First-principles data

ZnMoN2 [P63/mmc] by DFT (r2SCAN) → theoretical density 8.047 g/cm^3, average distance from each atom to its closest neighbor 2.130 Å, unit-cell edge length a 2.905 Å, c-axis lattice parameter 10.69 Å, mean distance between the zinc site and the 6 closest atoms 2.174 Å
orthorhombic ordered YSc0.5In0.5N2 [Cmmm], P = 7.5 GPa by DD-RSH-CAM → theoretical bandgap 1.9 eV
Pd2Si3 [P63/mmc], -1.2% uniaxial strain along [0001] by MVS → average DOS within approximately ±0.2 eV of the Fermi level 0.242 states/eV per atom
orthorhombic ordered Cs0.5Li0.5S [Imm2] by SevenNet-0 (machine-learned potential) → Hill-averaged shear modulus G_H 2.95 GPa, Young's modulus (Voigt–Reuss–Hill average) 8.10 GPa, Poisson's ratio (Hill) 0.372, aggregate compressional wave velocity V_P 2.559 km s⁻¹, v_t (polycrystal) 1.156 km s⁻¹, Debye characteristic temperature from elastic data 115.1 K
Y4GaAs5 [Imm2] by AM05 → electron effective mass 0.35 m₀
rhombohedral ordered Cd0.4Zn0.6Se0.6Te0.4 [R3m], +0.5% (11-20) biaxial strain by DFT (r2SCAN) → relative change in the (11-20) interplanar spacing -0.416 %
tetragonal Na2MgSnSe4 [I-4] by r2SCAN+D3(BJ)-ATM → directionally averaged hole effective mass (harmonic mean) 0.650 m₀
GeAsSe [C2/m] by vdW-DF3-opt1 → volume 24 Å3/atom [lab value: GeAsSe (Pnna): volume 24.94 Å³/atom (diffraction)]
monoclinic ordered Ga0.5Al1.5NP [Pm] by MACE-MPA-0 (machine-learned potential) → incompressibility 112 GPa
orthorhombic NiSi [Pmmn] by DFT-PBEsol → unit-cell edge length a 2.965 Å, b-axis lattice constant 3.263 Å, c-axis lattice parameter 4.673 Å, theoretical density 6.376 g/cm^3, average distance from each atom to its closest neighbor 2.333 Å [lab value: a = 3.027 Å (powder XRD, on the paper's own axes); NiSi (B31 (MnP type), Pnma): density 5.86 g/cm³]
monoclinic SbTe5 [P2/m] by r2SCAN+SOC → average DOS within approximately ±0.4 eV of the Fermi level 0.417 states/eV per atom
cubic Sc2PtPd [Fm-3m] by DFT (r2SCAN) → unit-cell edge length a 6.573 Å, theoretical density 9.155 g/cm^3, average distance from each atom to its closest neighbor 2.846 Å
monoclinic Zr6Al2GaC3 [C2/m], -3% (001) biaxial strain by PET-OMAD-S (machine-learned potential) → lowest zone-center optical phonon frequency (negative if imaginary) 102.2 cm-1
cubic VFeCoSn [F-43m] by DFT-PBEsol → average DOS within approximately ±0.2 eV of the Fermi level 0.578 states/eV per atom, Fermi velocity averaged over the Fermi surface 1.803 10⁵ m/s, spin polarization near E_F 79.78 %, Hill-averaged shear modulus G_H 62.47 GPa, Young's modulus (Voigt–Reuss–Hill average) 170.1 GPa, stiffness matrix element C11 259.6 GPa
hexagonal ordered Hf0.5Zr0.5As0.5P0.5 [P63mc] by PET-OMat-S (machine-learned potential) → Hill-averaged shear modulus G_H 79.65 GPa, Young's modulus (Voigt–Reuss–Hill average) 199.1 GPa, stiffness matrix element C11 205.5 GPa, stiffness matrix element C12 82.60 GPa, stiffness matrix element C13 98.28 GPa, stiffness matrix element C33 227.1 GPa
NbRu4Al3 [Pmmm] by hybrid DFT (HSE06) (remark: doubtful: it includes the strain energy of another functional's geometry) → ΔE_f -0.8 eV per atom